According to MACE-MPA-0 (machine-learned potential), Ba2TaSnO6 (Fm-3m) has a compression modulus of 91 GPa. According to DFT (PBE), Ge substituting for Al (site 3 of 4) in Al4P3As (R3m) (1 in 16) has an energy of substitution of 1.9 eV. At the r2SCAN meta-GGA level, the (110) surface of zinc-blende HgSe (F-43m) (17.4 Å film) shows a surface energy σ of 0.2 J/m^2. According to HSE06@PBE, the (110) surface of MgO (magnesium monoxide) (7.4 Å thin film) has a computed E_g of 3.5 eV. Measurements on bulk MgO (Fm-3m) find a band gap of 7.6 eV. According to optB88-vdW, I substituting for S in NbWS2Se2 (P-6m2) (1 in 8) (remark: doubtful: it includes the strain energy of another functional's geometry) has an energy of substitution of 2.0 eV. According to r2SCAN meta-GGA, ZrTiGeSi3 (C2, #5) has a lattice constant a of 4.997 Å, a lattice parameter b of 8.583 Å, a unit cell dimension c of 5.072 Å, a crystallographic density D_x of 5.191 g/cm3, an average distance from each atom to its closest neighbor of 2.618 Å and an average bond length from Zr to its 10 closest atoms of 2.788 Å. At the PBE+D3(BJ) level, the (010) surface of cadmium mercury zinc telluride (Cd3HgZnTe5) (Cm, #8) (9.1 Å thin film) shows an ionization potential (IP) of 5.1 eV. According to DFT (PBE), the (010) surface of hafnium platinum silicide (HfPtSi2) (Pmc2_1, #26) (13.6 Å thin film) has a surface energy σ of 2.4 J/m^2. According to SevenNet-0+D3(BJ) (machine-learned potential), V_Se[0] (6-fold site) in a sheet of Sc2Se2Te (35-atom cell, chemical potentials of the pure elements) has an E_f of 4.1 eV. At the PET-OMat-S (machine-learned potential) level, Au2AgSn intermetallic (P-6m2, #187) (remark: without LO-TO splitting) shows a highest-frequency Γ mode without LO–TO splitting of 154 1/cm. At the DFT (PBE) level, the (11-20) surface of Nb2CoCuSn2 intermetallic (P3m1, #156) (6.5 Å thin film) shows a density of states within about 0.2 eV of the Fermi energy of 0.778 states/eV per atom. According to HSE06@PBE, 3C-carborundum(110) (F-43m, #216) (slab thickness 6.2 Å, H-passivated) has an ionization potential (IP) of 5.8 eV. According to PBE+D3(BJ), ruthenium palladium aluminum iodide (RuPd4AlI2) (I4/mmm, #139) has an atomic volume of 20 Å³/atom. According to BLYP, Sb substituting for Ge in Sn2HfGeN4 (Cm) (1 in 4) (remark: doubtful: it includes the strain energy of another functional's geometry) has an energy of substitution of 2.4 eV. According to r2SCAN+D3(BJ), α-anhydrous cadmium sulfate(100) (9.8 Å thin film) has an ionization potential (IP) of 7.9 eV. According to PBE+D4, InAl4P3As2(010) (Cm, #8) (4.0 Å thin film) has a computed smallest direct gap of 2.200 eV. At the PBE+D3(BJ) level, lead cadmium iodide (PbCdI4) (P3m1, #156) shows a lattice constant a of 4.367 Å and a unit cell dimension c of 13.93 Å. According to DFT (PBEsol), Si3GeO8 (C2, #5) has an average bond length from Si to its 4 closest atoms of 1.634 Å and an average bond length from Ge to its 4 closest atoms of 1.760 Å. According to DFT (PBE), the (11-20) surface of Co2Pd intermetallic (P-3m1, #164) (3.9 Å thin film) has a density of states within about 0.2 eV of the Fermi energy of 1.184 states/eV per atom, a degree of spin polarisation around E_F of -69.94 % and a largest local magnetic moment (spin contribution) of 2.026 Bohr magnetons. According to revPBE, the (10-10) surface of TaN (tantalum(III) nitride) (P-62m, #189) (16.3 Å thin film) has a density of states within about 0.2 eV of the Fermi energy of 0.227 states/eV per atom. At the HSE06 hybrid DFT level, P_O in Sc2BiO4Cl (P4/mmm, #123) (dopant: P, 25%) (remark: doubtful: the moment doesn't fit the electron count, so bands are partly filled on this k-mesh) shows a computed width of the largest electronic gap close to E_F of 1.384 eV, a computed gap between the highest occupied and lowest unoccupied levels of 0.000 eV, a total spin moment per cell of 0.556 Bohr magnetons and a largest local magnetic moment (spin contribution) of 0.181 Bohr magnetons. According to DFT (PBE), Sn3Ge3Se2STe3 (Cm, #8) (remark: doubtful: the gap is so narrow that the bands may be inverted) has a hole conductivity effective mass (directional harmonic mean) of 0.152 m_0. According to DFT (PBE), the (11-20) surface of wurtzite InN (P63mc) (9.0 Å film) has an ionization potential (IP) of 5.4 eV. At the HSE06+D3(BJ) level, cadmium scandium indium oxide (CdScInO4) (R3m, #160) shows a computed smallest direct gap of 2.585 eV. At the r2SCAN+D4 level, the (110) surface of CdO (cadmium monoxide) (F-43m, #216) (10.9 Å thin film) shows an ionization potential (IP) of 5.9 eV. At the DFT (PBE) level, cadmium zinc selenide (CdZnSe2) (R3m, #160) shows a computed smallest direct gap of 0.611 eV. As measured, CdZnSe2 (alloy, F-43m) has a band gap of 2.1 eV (experimental value quoted from Adachi's 2009 compilation). According to DFT (PBEsol), Cd_In in B1 indium monophosphide (on 1 of 16 sublattice sites) has a lattice constant a of 5.453 Å, a doped-site bond distance d_avg, averaged over the 6 nearest neighbours of 2.751 Å and a per-atom volume change ΔV/V_0 of -0.228 %. According to PBE0@PBE, CsNiCl3-type cesium cadmium tribromide(10-10) (13.2 Å thin film) has an electron affinity of 2.0 eV. According to DFT (PBEsol), Si_i[0] in strontium silver silicide (SrAg2Si2) (I4/mmm, #139) (25-atom cell, chemical potentials of the pure elements) has an E_f of 2.7 eV. At the rev-vdW-DF2 level, GeSb2Se2Te2 (R3m) shows a lattice constant a of 4.152 Å and a unit cell dimension c of 40.05 Å. At the DFT (PBE) level, the (10-10) surface of RhCo intermetallic (R-3m, #166) (3.8 Å thin film) shows an average distance from each atom to its closest neighbor of 2.474 Å, a film thickness t from the outermost nuclear positions of 2.806 Å and a minimum interatomic distance of 2.378 Å. According to DFT (PBEsol), Pb2STe (P3m1, #156) has a formation energy of -0.4 eV per atom.